Computed values

Al3B8Mg [No. 191] / DFT (PBE) (remark: doubtful) / electronic density of states near the Fermi level (within about 0.4 eV): 0.109 states/eV per atom
CdFNZn [No. 156] / DFT (PBEsol) / stiffness matrix element C13: 53.12 GPa / stiffness matrix element C33: 108.8 GPa / stiffness matrix element C44: 17.39 GPa / VRH Poisson's ratio: 0.393 / polycrystalline longitudinal sound velocity: 4.240 km s⁻¹ / polycrystalline transverse sound velocity: 1.782 km s⁻¹
AlGa4Sb5 [No. 160], (11-20) surface, 4.3 Å thick layer / PBE+D3 / calculated lowest direct bandgap: 1.419 eV; vs lab value: Al0.2Ga0.8Sb (alloy, F-43m): band gap 0.94 eV (300 K, cast ingot, p-type 8.6e17 to 2.8e18 cm-3, optical)
AsGaIn2P2 [No. 156], (11-20) surface, 8.2 Å thick layer / DFT (PBE) / calculated lowest direct bandgap: 1.292 eV
GePd2Pt2Si [No. 47], neutral platinum vacancy, 24-atom simulation cell, with respect to the elemental phases / DFT (PBEsol) / formation enthalpy: 1.5 eV
GePd2Si [No. 26] / DFT (PBE) / cell volume per atom: 16 A^3/atom
zinc-blende cadmium sulfide [No. 216] / DFT (PBEsol) / calculated largest eigenvalue gap in the neighborhood of the Fermi level: 1.009 eV / calculated energy of the lowest unoccupied state relative to the highest occupied state: 1.009 eV; vs lab value: band gap 2.4 eV (sphalerite)
Ge2MoSi4W2 [No. 5] / PET-OMat-S (machine-learned potential) / bulk modulus B: 191 GPa
Ge2N2O [No. 44], (110) surface, 8.8 Å thick layer / HSE06@PBE / calculated lowest direct bandgap: 3.078 eV
AlAsB2Sb2 [No. 156] / PBE0 / calculated largest eigenvalue gap in the neighborhood of the Fermi level: 1.971 eV / calculated energy of the lowest unoccupied state relative to the highest occupied state: 1.971 eV
FeNi, (101) film, roughly 8 Å in thickness, outermost Fe sites occupied by Pt / DFT (PBEsol) / magnetic moment per atom: 1.1 μB per atom
Al4Sr [No. 139] / DFT (r2SCAN) / lattice parameter a: 4.451 angstrom / c-axis length: 11.20 angstrom; vs lab value: a = 4.461, c = 11.209 Å